{"formula": "Tl2BrCl", "sg": "I41md, tetragonal", "xc": "r2SCAN+rVV10", "formation energy [eV per atom]": -1.06}
{"formula": "Hf2BrCl5", "sg": "Amm2, orthorhombic", "xc": "r2SCAN+rVV10", "calculated band gap [eV]": 0.23}
{"formula": "MnCuNaTe2", "sg": "Fdd2, orthorhombic", "xc": "r²SCAN", "formation energy [eV per atom]": -0.55}
{"formula": "Mg(ClO4)2·2H2O", "sg": "C2/m, monoclinic", "xc": "r2SCAN+rVV10", "density [g/cm³]": 2.41, "energy above competing phases [meV/atom]": 51, "cohesive energy [eV/atom]": 3.27}
{"formula": "Ba2YInO5", "sg": "Ima2", "xc": "r²SCAN", "formation energy [eV per atom]": -2.86}
{"formula": "Ra2SiS4", "sg": "Pnma, orthorhombic", "xc": "r2SCANh", "magnetic moment [μB per atom]": 0.00}
{"formula": "TaReTe4", "sg": "Pmmn", "xc": "r2SCAN+rVV10", "volume [Å³ per atom]": 26.1}
{"formula": "KAuSe2", "sg": "P4/mbm", "xc": "HSE06", "formation energy [eV per atom]": -0.64}
{"formula": "NaHfON", "sg": "R3m", "xc": "HSE06", "calculated least direct gap [eV]": 5.19}
{"formula": "Mn2CrSbO6", "sg": "R3", "xc": "r2SCAN+U", "calculated band gap [eV]": 2.21}
{"formula": "PtMgLu2O6", "sg": "P21/c, monoclinic", "xc": "r²SCAN", "density [g/cm³]": 9.90, "energy above competing phases [meV/atom]": 42, "cohesive energy [eV/atom]": 6.05}
{"formula": "Ho3Na2F11", "sg": "P1, triclinic", "xc": "PBEsol", "remark": "4f moments left out", "magnetic moment [μB per atom]": 0.00}
{"formula": "BeCuIr2Tb2", "sg": "C2/m, monoclinic", "xc": "r²SCAN", "remark": "4f moments left out", "magnetic moment [μB per atom]": 0.00}
{"formula": "TlK3P2", "sg": "Ibam, orthorhombic", "xc": "r2SCAN+rVV10", "formation energy [eV per atom]": -0.33}
{"formula": "Ta2SrBa3O9", "sg": "P-3m1, trigonal", "xc": "r²SCAN", "bulk modulus [GPa]": 109}
{"formula": "Zr2MgN3", "sg": "Immm, orthorhombic", "xc": "r²SCAN", "shear modulus [GPa]": 162, "Young's modulus [GPa]": 392}
{"formula": "Yb3(PO4)2", "sg": "R-3m", "xc": "PBE", "volume [Å³ per atom]": 12.2}
{"formula": "Bi2TlCl7", "sg": "Cmcm, orthorhombic", "xc": "PBE", "formation energy [eV per atom]": -1.02}
{"formula": "FeNaO2", "sg": "I-42d, tetragonal", "xc": "PBE+U", "volume [Å³ per atom]": 13.9, "experiment": "FeNaO2 (Pna21): volume = 13.60 Å³/atom (diffraction)"}
{"formula": "SnLi8Si", "sg": "I41/a, tetragonal", "xc": "derived from the RPA on formation and cohesion (on r2SCAN's orbitals)", "formation energy per Li atom by the RPA [eV]": -0.37}
{"formula": "spinel CdY2Te4", "sg": "Fd-3m, cubic", "case": "start: r²SCAN", "xc": "G0W0 from r2SCAN", "least direct gap by G0W0 from r2SCAN [eV]": 1.12, "excess of the least direct gap over the band gap by G0W0 from r2SCAN [eV]": 0.00}
{"formula": "Mn2NiLi3O6", "sg": "C2, monoclinic", "xc": "r2SCAN+U", "calculated least direct gap [eV]": 1.47}
{"formula": "Mn2SrSbAs", "sg": "I4mm, tetragonal", "xc": "r²SCAN", "density [g/cm³]": 5.44, "energy above competing phases [meV/atom]": 25, "cohesive energy [eV/atom]": 3.51}
{"formula": "Ni12H", "sg": "P-3m1", "xc": "r²SCAN", "formation energy [eV per atom]": 0.02}